formula; space group; system; functional; remark; result; expt.
Ca3Fe2Si4O14; No. 15; -; r2SCAN+U; -; "E(lowest collinear) − E(spin spiral) 0.0 meV per magnetic atom; deviation from collinearity of the nearest mutually rotated spins in the spin spiral 0.00 °; spin-spiral rotation angle per unit length 0 ° per nm"; -
Tb2CuO4; Cmce; -; r2SCAN+U; 4f moments left out; "highest magnetic moment on any atom 0.57 Bohr magnetons; spontaneous magnetization 0.00 T; energy change from FM to the most stable non-FM ordering -159 meV per magnetic atom"; -
Pu5AgHg2; No. 224; -; r2SCAN meta-GGA; the magnetic order is undecided; net magnetic moment μ 0.00 μB/atom; -
LaTi15O24; No. 148; gap: own, wavelength: 589, thickness: 500; r2SCAN+U with independent particles and r2SCAN+U's gap, at long wavelengths; -; "static refractive index in the independent-particle approximation 2.48; Δn(ω→0) in the IPA 0.113"; -
Fe3Co2Be; No. 123; -; r2SCAN meta-GGA; -; K0 177 GPa; -
NaFe4In2SbO12; No. 53; -; r2SCAN+U; -; atomic volume 11.7 A^3/atom; -
Co2RuO4; No. 44; -; r2SCAN meta-GGA; -; E_f -1.18 eV per atom; -
LiAl2Cr3O6(CO3)2; R-3; -; r2SCAN meta-GGA; the magnetic order is undecided; "highest magnetic moment on any atom 2.28 Bohr magnetons; spontaneous magnetization 0.19 T; energy change from FM to the most stable non-FM ordering -176.3 meV per magnetic atom"; -
ScAlZrO5; P-1; no spin; r2SCAN+U; -; atomic volume 10.7 A^3/atom; -
Ni3VO5; No. 11; -; r2SCAN+U; -; atomic volume 10.0 A^3/atom; -
Sc2Ti3IrO12; No. 3; -; r2SCAN+U; -; atomic volume 11.0 A^3/atom; -
Fe2WO6; No. 160; -; r2SCAN meta-GGA; -; atomic volume 13.6 A^3/atom; Fe2WO6 (Pbcn): volume = 10.59 Å³/atom (diffraction)